Simulation summary

Task: estimate the DFT-r2SCAN result for the calcium titanium tin oxide Ca2TiSnO6 (space group Fm-3m, cubic).
Answer: ΔH_f -2.9 eV/atom

Q: What does DFT-r2SCAN give for ScN (space group P42/mnm) (on the lattice of GaN)?
A: The hole effective mass (harmonic mean over directions) is 1.475 m₀.

Q: What does DFT-PBEsol give for the Ti-Cu-Ga compound Ti2Cu3Ga (space group Cmmm, orthorhombic) (remark: without LO-TO splitting)?
A: The highest-frequency Γ mode without LO–TO splitting is 272 cm-1.

Task: estimate the r2SCANh result for CSe2 (space group P4_2/mnm, tetragonal) (at 0.5 GPa).
Answer: theoretical E_g 2.8 eV

Task: estimate the DFT-HSE06 result for the niobium oxide Nb2O5 (space group Pnma, orthorhombic).
Answer: theoretical E_g 4.5 eV
Experiment gives Nb2O5 (phase not stated) a band gap of 3.49 eV.

Task: estimate the r2SCAN+rVV10 result for the Cr-Mo-Co compound Cr2MoCo5 (space group Cmmm, orthorhombic).
Answer: density of states within about 0.2 eV of the Fermi energy 1.109 states/eV per atom

Task: estimate the DFT-PBEsol result for the rhodium palladium nickel germanide RhPdNi2Ge2 (space group P4mm, tetragonal) (-0.75% [100] uniaxial strain).
Answer: volume 13 Å³ per atom

Q: What does DFT-PBEsol give for Tl4HClBr2 (space group P2/m, monoclinic)?
A: The ρ_calc is 7.047 g cm⁻³, the mean nearest-neighbour distance is 2.886 Å, the a is 7.488 Å, the b is 4.558 Å, the cell parameter along the c axis is 7.562 Å and the lattice angle β of the conventional cell is 112.2 degrees.

Task: estimate the LAK result for SrTaNO2 (space group Ima2, orthorhombic) (-1.5% (001) biaxial strain).
Answer: theoretical E_g 1.5 eV
Measurements on unstrained SrTaNO2 (alloy, I4/mcm) find a band gap of 2.2 eV.

Task: estimate the GFN1-xTB (tight binding) result for Rh (-1% (110) biaxial strain).
Answer: volume 14 Å³ per atom
Experiment gives unstrained Rh (Fm-3m) a volume of 13.75 Å³/atom (diffraction).

Task: estimate the PBEsol+SOC result for Lu2CN2O2 (space group P-3m1).
Answer: theoretical E_g 3.7 eV

Task: estimate the HSE06+D3 result for CClN (space group I4mm) (at 1.5 GPa).
Answer: theoretical E_g 6.6 eV

Q: What does DFT-PBEsol give for LaZnPS (space group R-3m, rhombohedral) (remark: doubtful: the gap is so narrow that the bands may be crossed or inverted)?
A: The theoretical E_g is 0.1 eV.

Task: estimate the rVV10 result for C2H3N (space group P2_1/c, monoclinic) (at 1.5 GPa).
Answer: lowest zone-center optical phonon frequency (negative if imaginary) 90.22 cm-1

Q: What does DFT-HSE06 give for BaVAsO6 (space group P-31c, trigonal)?
A: The theoretical E_g is 3.0 eV.

Task: estimate the DFT-PBEsol result for the niobium sulfide NbS (space group P-6m2, hexagonal) (-0.75% [1-100] uniaxial strain).
Answer: theoretical E_g 0.0 eV